Computed values

Q: What does SevenNet-0 (machine-learned potential) give for Co3NiCu [R3m] (+0.8% uniaxial strain along [0001])?
A: The volume is 11.2 Å³ per atom.

Task: estimate the r2SCAN0 result for lanthanum niobate [#115].
Answer: calculated smallest direct gap 4.483 eV
As measured, LaNbO4 (C2/c) has an optical gap of 4.35 eV (from a fit that allows for excitons, at an unstated temperature, by diffuse reflectance, on a powder).

Q: What does GGA-PBEsol give for InNaSe2 [#166]?
A: The calculated smallest direct gap is 1.217 eV.

Task: estimate the GGA-PBEsol result for MnCuRbS2 [#119] (+1% biaxial (100) strain at constant perpendicular cell length).
Answer: mean distance to the nearest neighbour 2.574 Å, shortest distance from Cu to its first shell of neighbours 2.358 Å and longest distance from Cu to its first shell of neighbours 2.367 Å

Q: What does PET-OMAD-S (machine-learned potential) give for AlScN2 [#12]?
A: The energy of formation is -1.62 eV per atom.

Task: estimate the GGA-PBE result for magnesium chromite [#36] (under uniaxial strain of -1% in the [001] direction) (remark: doubtful).
Answer: hole mass (harmonic mean over directions) 8.611 m_e

Q: What does SevenNet-0+D3(BJ) (machine-learned potential) give for AsSbSTe2 [#160]?
A: The lowest optical phonon at the zone centre (negative if imaginary) is 35.94 cm⁻¹.

Task: estimate the GGA-PBE result for TaPbO3 [#221] (P = 20 GPa).
Answer: lowest optical phonon at the zone centre (negative if imaginary) 82.75 cm⁻¹

Q: What does HSE06@PBE give for AlBN2 [#160] (+2% biaxial (0001) strain at constant perpendicular cell length)?
A: The calculated smallest direct gap is 5.382 eV.

Task: estimate the MACE-MPA-0 (machine-learned potential) result for AgAuSb [#129] (remark: without LO-TO splitting).
Answer: top optical phonon 131 cm⁻¹

Q: What does PET-MAD-S 1.6+D3(BJ) (machine-learned potential) give for Ga3In3P4Sb2 [#8] (remark: without LO-TO splitting)?
A: The top optical phonon is 353 cm⁻¹.

Task: estimate the r2SCAN+rVV10 result for AuMnAs [P4/nmm] (remark: not the ground state).
Answer: net moment 0.00 μB per atom

Task: estimate the GGA-PBEsol result for Co2MoTiSi2 [#26].
Answer: lattice constant a 3.587 Å, lattice constant b 6.859 Å, lattice constant c 6.025 Å, density 7.121 g/cm³ and mean distance to the nearest neighbour 2.344 Å

Task: estimate the GGA-PBEsol result for BiScNa2Sb [#129] (P = 2 GPa).
Answer: change in volume -7.269 %

Q: What does BLYP give for NiPdCoFe [#47] (under uniaxial strain of +3% in the [010] direction)?
A: The net moment is 1.38 μB per atom.
Measurements on unstrained Fe0.25Co0.25Ni0.25Pd0.25 (alloy, Fm-3m) find a saturation moment per atom of 1.478 μB (magnetization isotherm at 50 K).

Task: estimate the PBE+D3 result for zinc blende gallium(III) arsenide.
Answer: shear modulus (Hill average) 40.59 GPa, Young's modulus (Hill average) 101.2 GPa, elastic constant C11 103.8 GPa, elastic constant C12 47.95 GPa and elastic constant C44 52.19 GPa
In the lab, it shows a shear modulus of 48.8 GPa (zincblende, isotropic polycrystal average), a Young's modulus of 120 GPa (zincblende), a C11 of 118.8 GPa (zinc blende), a C12 of 53.2 GPa and a C44 of 59.5 GPa (cubic).

Q: What does GGA-PBEsol give for InAlO3 [#167]?
A: The mean electron mass is 0.28 electron masses.

Q: What does PW91 give for GeSn3O8 [#65] (remark: doubtful: it includes the strain energy of another functional's geometry)?
A: The energy of formation is -1.64 eV per atom.

Q: What does GGA-PBEsol give for tetragonal potassium niobium oxide (uniaxial ε_[110] = -2.25%, ε_⊥ = 0)?
A: The calculated band gap is 1.61 eV.

Q: What does r2SCAN+SOC give for AlInNSb [#156]?
A: The calculated band gap is 0.00 eV.

Q: What does GGA-PBEsol give for AgAu5AlSn [R3m]?
A: The energy of formation is -0.11 eV per atom.

Q: What does HSE06@PBE give for Pb2BiTaO6 [R-3] (+2% uniaxial strain along [11-20])?
A: The calculated band gap is 2.87 eV.

Q: What does HSE06@PBE give for AlGaIn2N4 [#8] (under uniaxial strain of +1% in the [100] direction)?
A: The calculated smallest direct gap is 1.718 eV.

Task: estimate the DFT-LDA result for GaScO3 [#12].
Answer: mean electron mass 0.44 electron masses